First-principles data

Crystal  Symmetry  System  Theory  Remark  Result  observed
SrCu3  R-3m  -  r²SCAN  -  volume 19.7 Å³/atom  -
MgCd2Zn3Te6  P3m1  -  HSE12s  -  calculated band gap 1.91 eV  -
WCu7  Fm-3m  -  PET-OMat-S (machine-learned potential)  -  formation energy 0.33 eV/atom  -
Cd8Se3Te5  P3m1  -  revPBE0  -  calculated smallest direct gap 1.839 eV  -
ScTa5  Cm  at a pressure of 1 GPa  DFT-LDA  -  density of states within about 0.2 eV of the Fermi level 1.135 states/eV per atom  -
ordered Ge0.8Si0.2C  R3m  -  PET-OMat-S (machine-learned potential)  doubtful: it includes the strain energy of another functional's geometry  formation energy 0.78 eV/atom  -
YbPt  Pm-3m  -  r²SCAN  doubtful  lattice constant a 3.440 Å; mean distance to the nearest neighbour 2.979 Å; shortest distance from Pt to its first shell of neighbours 2.979 Å; longest distance from Pt to its first shell of neighbours 2.979 Å  -
FrKNaP  P-3m1  -  PET-MAD-S 1.6 (machine-learned potential)  -  lowest optical phonon at the zone centre (negative if imaginary) 11.80 cm⁻¹  -
TiCo2Al  P4/mmm  using the MnCo2Al cell parameters  GGA-PBEsol  -  calculated band gap 0.00 eV  -
Cs6H4ClF  C2/m  -  GGA-PBEsol  -  formation energy -0.90 eV/atom  -
ordered Si0.75Ge0.25C  Amm2  at a pressure of 12 GPa  GFN1-xTB (tight binding)  -  calculated band gap 2.93 eV  -
HfNi6Al  Amm2  -  GGA-PBEsol  -  volume 11.7 Å³/atom  -
RbKSnCl6  I-4  -  DFT-LDA  doubtful: it includes the strain energy of another functional's geometry  formation energy -1.66 eV/atom  -
NbS  P-6m2  +0.75% (0001) biaxial strain  DFT-LDA  -  volume 15.0 Å³/atom  unstrained NbS (P-6m2): volume = 15.55 Å³/atom (diffraction)
SrCuSeF  P4/nmm  +0.75% (001) biaxial strain  r²SCAN  -  calculated band gap 1.73 eV  SrCuSeF (P4/nmm): band gap = 2.8 eV (film, UV-vis-NIR optical transmission)
Mg2CdSnSe4  Pmm2  -  HSE  -  calculated band gap 0.00 eV  -
TiSe  Pnma  -  LAK  -  density of states within about 0.4 eV of the Fermi level 0.545 states/eV per atom  -
MoTlOF2  Imma  Imma site ordering  BLYP  doubtful: it includes the strain energy of another functional's geometry  energy relative to the P4/mmm order -49.14 meV/atom  -
SrSnZr2O6  R3  at a pressure of 8 GPa  GGA-PBEsol  doubtful  hole mass (harmonic mean over directions) 3.936 m_e  -
Ga3Al3As2Sb4  P3m1  -2.4% biaxial strain in the (10-10) plane, other dimensions held  optPBE-vdW  -  energy relative to the unstrained cell 13.27 meV/atom; mean in-plane stress, positive in tension -3.250 GPa  -
C5H8NO3PSe  P2_1/c  -  r²SCAN+D3(BJ)  -  formation energy -0.57 eV/atom  -
UPb3  P4/mmm  -  WC  -  magnetic moment 0.00 μB/atom  -
MgZrSe2  P63/mmc  -  SOGGA11  -  shear modulus (Hill average) 49.58 GPa; Young's modulus (Hill average) 125.0 GPa; elastic constant C11 138.4 GPa; elastic constant C12 48.67 GPa; elastic constant C13 63.54 GPa  -
TiCoGe  P63/mmc  -  HSE  -  formation energy -0.38 eV/atom  -